Simulation summary

In the lab, Co (Fm-3m) shows a volume of 11.13 Å³/atom (291 K, diffraction). At the WC level, fcc Co shows a V/N of 10.5 A^3/atom.

When Pt (Fm-3m) is measured, the volume is 15.08 Å³/atom (diffraction). At the PBEsol level, Pt (#225) shows a V/N of 15.0 A^3/atom.

According to PBE, K<sub>4</sub>ZnAsP (#160) has a V/N of 36.2 A^3/atom.

At the r2SCAN level, NiRu<sub>3</sub>Si<sub>8</sub> (#221) shows a V/N of 14.4 A^3/atom.